Computed values

| Crystal | Symmetry | Case | Theory | Remark | Electron affinity [eV] | observed |
|---|---|---|---|---|---|---|
| AlN | F-43m | (110) surface, 4.7 Å film | GGA-PBE | - | 3.6 | AlN (phase not stated): electron affinity 1.9 eV (clean surface, approximate) |
| monoclinic W2Se3S | No. 8 | two-dimensional crystal, 1-layer | PBE+D3(BJ) | doubtful | 3.7 | - |
| InS | P63/mmc | sheet, 2 layers | PBEsol+D3(BJ) | - | 4.8 | - |
| monoclinic WMoO6 | No. 6 | two-dimensional crystal, 1-layer | HSE06@PBE | doubtful | 7.2 | - |
| trigonal WSSe | No. 164 | two-dimensional crystal, number of layers: 3 | PBE+D3(BJ) | doubtful | 4.3 | - |
| Hg3S2Te | P3m1 | (11-20) surface, 6.4 Å film | DFT-LDA | - | 4.7 | - |
| rutile germania | - | (110) facet, 9.4-Å-thick slab | HSE06@PBE | - | 6.1 | - |
| cadmium selenide | - | thin (10-10)-oriented layer, thickness ≈ 11 Å | r²SCAN | - | 4.4 | - |
| MoSTe | - | two-dimensional crystal | WC | doubtful | 4.1 | - |
| trigonal Cd3SSeTe | No. 156 | (11-20) facet, 6.5-Å-thick slab | GGA-PBE | - | 3.9 | - |
| wurtzite aluminum arsenide | No. 186 | (11-20) facet, 12.0-Å-thick slab | GGA-PBE | - | 3.7 | AlAs (zincblende, F-43m): electron affinity 3.5 eV (298 K) |
| trigonal Ga2AlPAs2 | No. 156 | (11-20) facet, 10.0-Å-thick slab | GGA-PBE | - | 4.3 | - |
| tetragonal GaPSe4 | No. 82 | (100) facet, 6.0-Å-thick slab | GGA-PBE | - | 4.2 | - |
| orthorhombic BaCaZr2O6 | No. 44 | (100) facet, 11.7-Å-thick slab | DFT-LDA | - | 2.0 | - |
| monoclinic SnPtS4 | No. 10 | two-dimensional crystal, number of layers: 3 | HSE06@PBE | - | 4.7 | - |
| alpha-germanium selenide | - | two-dimensional crystal, number of layers: 3 | HSE06@PBE | - | 3.4 | GeSe (Pnma): electron affinity 4.27 eV (ionisation energy less the band gap) |
| chalcopyrite copper aluminum disulfide | - | (110) facet, 5.6-Å-thick slab | GGA-PBEsol | - | 4.7 | - |
| rhombohedral AuInSeTe | No. 160 | (11-20) facet, 9.1-Å-thick slab | rev-vdW-DF2 | - | 4.7 | - |
| rhombohedral Pb4S3Se | No. 166 | (10-10) facet, 4.9-Å-thick slab | GGA-PBE | - | 3.3 | - |
| NbN | I41md | (110) surface, 17.5 Å film | HSE06@PBE | - | 2.2 | - |
| quartz (silica) | No. 152 | (0001) facet, 7.4-Å-thick slab | r²SCAN | - | 4.8 | SiO2 (amorphous): electron affinity 0.9 eV (298 K) |
| 2H-zinc sulphide | - | (10-10) facet, 9.8-Å-thick slab | GGA-PBEsol | - | 3.7 | ZnS (phase not stated): electron affinity 3.9 eV (300 K) |
| Sn3GeN2Br2 | - | sheet | SCAN | doubtful | 4.7 | - |
| γ-indium monoselenide | - | two-dimensional crystal, number of layers: 3 | PBEsol+D3(BJ) | - | 4.6 | InSe (layered, R3m): electron affinity 4.45 eV (few layers) |
| Cu2WP2Cl2 | - | sheet | GGA-PBEsol | doubtful | 3.6 | - |
| CuInSSe | R3m | (11-20) surface, 8.0 Å film | GGA-PBE | - | 4.4 | - |
| MgBe2As2 | P-3m1 | (11-20) surface, 11.3 Å film | LAK | - | 3.5 | - |
| trigonal Pt4SeS7 | No. 156 | two-dimensional crystal, number of layers: 2 | PBE+D3(BJ) | doubtful | 4.9 | - |
| tetragonal WRuO4 | No. 113 | (100) facet, 7.1-Å-thick slab | GGA-PBE | - | 5.7 | - |
| BiSbS3 | - | sheet | PBE+D3(BJ) | doubtful | 4.6 | - |
| α-cristobalite-like carbon dioxide | No. 92 | (001) facet, 4.2-Å-thick slab | r²SCAN | - | 3.5 | - |
| Al2TeSe | - | substitutional arsenic on the tellurium site (As_Te) (site 3 of 3) in a sheet, x_As = 11.1% | PBE+D3(BJ) | - | 4.9 | - |